Computed values

Formula; Space group; Case; Functional; Remark; Result; observed
tetragonal zinc nitride fluoride; P-4m2; at 5 GPa; GGA-PBEsol; -; N(E) within ~0.2 eV of E_F 0.110 states/eV per atom; -
orthorhombic Y2Sc3Ga2N7; Imm2; on the lattice of Y2Sc3In2N7; GGA-PBE; -; calculated smallest direct gap 0.975 eV; -
Pb2TiMoO6; Fm-3m; -; r²SCAN; doubtful: it includes the strain energy of another functional's geometry; enthalpy of formation -2.17 eV/atom; -
orthorhombic TiGeO4; Pnc2; -; HSE03; -; calculated smallest direct gap 3.949 eV; -
trigonal Ta3W3C4; P3m1; -; MACE-MPA-0 (machine-learned potential); without LO-TO splitting; highest-frequency Γ mode without LO–TO splitting 632 1/cm; -
trigonal lutetium oxyselenide; P-3m1; -; GGA-PBEsol; -; "theoretical density 9.800 g/cm3; mean distance to the closest neighbouring atom 2.336 angstrom; cell length a 3.694 angstrom; lattice constant c 6.607 angstrom; mean bond length between the Lu site and its 4 nearest neighbours 2.201 angstrom"; a = 3.741 Å (single crystal, 100 K, single-crystal X-ray diffraction)
orthorhombic ordered AlAs0.75Sb0.25; Amm2; -; GGA-PBE; without LO-TO splitting; highest-frequency Γ mode without LO–TO splitting 364 1/cm; -
Tl4O3; -; 2D sheet, -1% biaxial strain in its plane; PET-MAD-S 1.6 (machine-learned potential); -; "strain energy per atom 0.401 meV atom⁻¹; average in-plane stress σ_2D (+ tensile, − compressive) -0.406 N/m"; -
cubic double perovskite Cs2InSbBr6; -; -; r²SCAN; -; calculated electronic band gap 0.26 eV; -
TiTaAl2; Cmmm; -; LDA; -; enthalpy of formation -0.33 eV/atom; -
rhombohedral InGaAl3N5; R3m; +1% biaxial strain in the (0001) plane; GGA-PBE; -; calculated electronic band gap 1.22 eV; -
cubic RbPbBr3; Pm-3m; at 2 GPa; SCAN; -; conduction-band effective mass 0.18 m₀; -
monoclinic Zn2GeSiN4; Pc; +2.25% biaxial strain in the (001) plane; PBE+D3; -; hole effective mass (harmonic mean over directions) 1.096 m₀; -
monoclinic Ta3NbN4O4; Cm; +1% biaxial strain in the (001) plane; vdW-DF-C09; -; conduction-band effective mass 1.25 m₀; -
InSi2N; P63/mmc; -; MACE-MPA-0 (machine-learned potential); "doubtful: it relaxed to a cell whose proportions differ from the given one's by over 8%; without LO-TO splitting"; highest-frequency Γ mode without LO–TO splitting 270 1/cm; -
Al6Sb5As; Pm; +3% uniaxial strain along [100]; RPBE; -; hole effective mass (harmonic mean over directions) 0.182 m₀; -